r2SCAN run on cubic Nb4Fe3CoSb4 (space group P-43m) (remark: the magnetic order is undecided) finished: maximum local moment m_max = 0.14 μB, spontaneous magnetization = 0.02 T, spin polarization ratio at the Fermi energy (absolute value) = 30 %, energetic preference for ferromagnetism over the lowest-lying alternative ordering = 1 meV per magnetic atom
r2SCAN+rVV10 run on triclinic Au2RuO6 (space group P-1) finished: D_calc = 7.33 g/cm^3, energy relative to the most stable decomposition products = 88 meV per atom, cohesion energy = 3.92 eV per atom
r2SCAN+rVV10 run on Zn3TeSe2O4 (space group P21) finished: volume per atom = 17 Å³ per atom
r2SCAN+rVV10 run on defect stannite zinc gallium selenide finished: net magnetization = 0.0 μB/atom
r2SCAN run on SrRhAl (space group Imma) finished: net magnetization = 0.0 μB/atom
r2SCAN run on rhombohedral K3Ir2O6F3 (space group R-3c) finished: volume per atom = 15 Å³ per atom
r2SCAN run on LaGa3O6 (space group C2), no spin finished: D_calc = 6.10 g/cm^3, cohesion energy = 5.35 eV per atom
r2SCAN+rVV10 run on tetragonal Hg2ZnS3 (space group P42/mmc) finished: ΔEf = -0.3 eV per atom
r2SCAN run on tetragonal TiFe2 (space group I4/mmm) finished: maximum local moment m_max = 2.56 μB, spontaneous magnetization = 1.05 T, spin polarization ratio at the Fermi energy (absolute value) = 36 %; vs measured: TiFe2 (P63/mmc): ordered moment 1.4 μB (for Fe, the largest, on the 6h site, at 4 K)
r2SCAN run on orthorhombic FePtSi2 (space group Pmn21) finished: maximum local moment m_max = 1.78 μB, spontaneous magnetization = 0.00 T, spin polarization ratio at the Fermi energy (absolute value) = 0.00 %, energetic preference for ferromagnetism over the lowest-lying alternative ordering = -49.8 meV per magnetic atom
r2SCAN+rVV10 run on In2Sn2S5 (space group P-3m1) finished: ΔEf = -0.6 eV per atom
r2SCAN+U run on trigonal ZnPtCrO3 (space group P3m1) (remark: the magnetic order is undecided) finished: maximum local moment m_max = 2.46 μB, spontaneous magnetization = 0.00 T, spin polarization ratio at the Fermi energy (absolute value) = 0.00 %, energetic preference for ferromagnetism over the lowest-lying alternative ordering = -1 meV per magnetic atom